| Formula | Symmetry | Case | Theory | Remark | Result | measured |
|---|---|---|---|---|---|---|
| Tl₄As₃Bi | #215 | - | GGA-PBEsol | without LO-TO splitting | highest Γ-point phonon frequency 170 cm⁻¹ | - |
| KNaGe2H6 | Pm | - | SG4 | - | bulk modulus B0 13 GPa | - |
| YAgSn₂S₄ | #10 | +2% strain along [001], no Poisson relaxation | r²SCAN | doubtful | mean electronic dielectric constant ε∞ 10.81; n_avg (long-wavelength limit, mean over directions) 3.288 | - |
| BeCdSn₂SbAs₃ | #8 | under biaxial strain of -1.2% in the (001) plane | GGA-PBEsol | - | lowest Γ-point phonon frequency excluding acoustic modes (imaginary reported as negative) 48.89 cm⁻¹ | - |
| Y₂AlInO₆ | #8 | - | HSE | - | calculated E_gap 4.34 eV | - |
| BiSbOS₂ | #129 | - | r2SCAN+D3(BJ) | - | lattice parameter along the a axis 3.890 Å; c lattice constant 13.70 Å; theoretical density 6.580 g/cm³; mean nearest-neighbour distance 2.440 Å | - |
| MoSe₃ (molybdenum triselenide) | #74 | - | GGA-PBEsol | - | mean density of states in a window of roughly ±0.4 eV centred on EF 0.646 states/eV per atom; maximum zone-centre phonon frequency ω_max of the modelled cell 279.5 cm⁻¹ | - |
| Rb₂MnI₄ | #139 | - | PBEsol+SOC | - | maximum local spin moment 4.282 Bohr magnetons; maximum on-site orbital magnetic moment (absolute value) 0.029 Bohr magnetons | - |
| TaNi₄ | #87 | - | HSE | - | elastic tensor component C33 296.9 GPa; elastic tensor component C44 116.8 GPa; VRH Poisson's ratio 0.345; polycrystalline P-wave velocity 5.338 km/s; transverse sound velocity vt of the polycrystalline aggregate 2.594 km/s; Debye temperature derived from elastic moduli 382.2 K | - |
| Ag₂HgSnSe₂S₂ | #5 | - | BEEF-vdW | - | formation energy per atom -0.23 eV atom⁻¹ | - |
| stannite copper cadmium tin sulfide | - | uniaxially strained by +3.6% along [100] | HSE | - | calculated lowest direct band-gap energy E_dir 1.128 eV; ΔE vs. the undeformed cell 3.840 meV/atom; stress along the uniaxial loading direction (positive for tension) 1.658 GPa | unstrained Cu2CdSnS4 (tetragonal, I-42m): band gap 1.39 eV |
| La₂NiZn | #38 | under biaxial strain of -1.5% in the (001) plane | r²SCAN | - | volume per atom 25.3 A^3/atom | - |
| LiTiNO | #187 | - | GGA-PBEsol | - | lowest Γ-point phonon frequency excluding acoustic modes (imaginary reported as negative) -164.0 cm⁻¹ | - |
| Mg2SiO4 | P-3m1 | +1% biaxial strain in the (0001) plane | r²SCAN | - | volume per atom 10.6 A^3/atom | unstrained Mg2SiO4 (Pnma): volume 10.33 Å³/atom (298 K, diffraction) |
| thortveitite (Sc2Si2O7) | C2/m | -2.4% biaxial strain in the (001) plane | r²SCAN | - | volume per atom 11.2 A^3/atom | unstrained Sc2Si2O7 (C2/m): volume 11.47 Å³/atom (diffraction) |
| ZnHgO₂ | #166 | - | GGA-PBEsol | doubtful | mean nearest-neighbour distance 2.015 Å | - |
| Fr2Mn2BrCl5 | Amm2 | - | HSE | not the ground state | formation energy per atom -1.82 eV atom⁻¹ | - |
| AgPbBr3 | Pm | - | GGA-PBEsol | doubtful | average electron effective mass 0.41 m₀ | - |
| CsKMgSe₂ | #119 | - | r2SCAN+rVV10 | - | absorption edge at α = 10 μm⁻¹ 3.179 eV; reflectance R at λ = 589 nm 15.91 %; index of refraction at 589 nm 2.327; optical constant k at λ = 589 nm 0.008; index of refraction at 193 nm 1.627; optical constant k at λ = 193 nm 1.336 | - |
| Cd3Hg3S2Se4 | P-3m1 | on the lattice of Cd3Sn3S2Se4 | PET-OMat-S (machine-learned potential) | - | lowest Γ-point phonon frequency excluding acoustic modes (imaginary reported as negative) -89.73 cm⁻¹ | - |
| Ru₃Pd₃Ge₂Si | #38 | - | GGA-PBEsol | - | formation energy per atom -0.29 eV atom⁻¹ | - |
| Ba₃Lu₂O₆ | #139 | - | DSH | - | calculated E_gap 5.40 eV | - |
| V₄RhAu₃ | #139 | using the Ta₄RhAu₃ cell parameters | WC | - | net magnetic moment μ 0.00 μ_B/atom | - |
| GaSe | P63/mmc | started as NiAs type | rev-vdW-DF2 | - | volume per atom 21.2 A^3/atom | GaSe (P-6m2): volume 24.14 Å³/atom (diffraction) |